Simulation summary

| Formula | Space group | Functional | Highest magnetic moment on any atom [μ_B] | Volume magnetization μ_0M [T] | Lowest energy among non-FM spin configurations, referenced to FM [meV per magnetic atom] | measured |
|---|---|---|---|---|---|---|
| BaFe2O4 | C2/c | r²SCAN | 3.46 | 0.00 | -459 | BaFe2O4 (gamma, stuffed tridymite, orthorhombic Cmc2_1, Cmc21): ordered moment = 3.74 μB (for Fe, 300 K, neutron powder diffraction) |